Simulation summary

TaNb3AsP3 [Cm], +3% biaxial strain in the (001) plane by DFT (PBEsol) => volume 17 Å³ per atom
Li2MgSb [No. 123] by DFT (r2SCAN) => energy of formation -0.5 eV per atom
NbP [No. 109], (001) plane strained biaxially by -3%, remaining dimensions unchanged by DFT (PBEsol) (remark: without LO-TO splitting) => top optical phonon 416 cm⁻¹ [experiment: unstrained NbP (I41md): highest zone-centre phonon 391 cm⁻¹ (single crystal, Raman at room temperature)]
In2GaP3 [No. 44], -1.6% uniaxial strain parallel to [001] by DFT (PBEsol) => lowest optical phonon at the zone centre (negative if imaginary) 67.34 cm⁻¹